First-principles data

Calculations on Ba2Bi2O5 (P21/m) with r2SCAN+U yield a bulk modulus of 40 GPa.
With r2SCAN+rVV10, we obtain for Mg6GeTe8 (Imm2) a bulk modulus of 30 GPa.
Calculations on Hf4As8O27 (#1) with r2SCAN yield a bulk modulus of 21 GPa.
Calculations on Ta24Tl3S16 (#2) with r2SCAN yield a bulk modulus of 77 GPa.
Calculations on GeTeSe (P-4) with r2SCAN+rVV10 yield a bulk modulus of 21 GPa.
Calculations on RuNiSi2 (#4) with r2SCAN yield a bulk modulus of 230 GPa.
Calculations on ScMg2Ni (Cmcm) with r2SCAN yield a bulk modulus of 60 GPa.
With r2SCAN, we obtain for ReB2-type RuB2 a bulk modulus of 312 GPa. In experiments on RuB2 (Pmmn), the bulk modulus is 281 GPa (X-ray diffraction under pressure).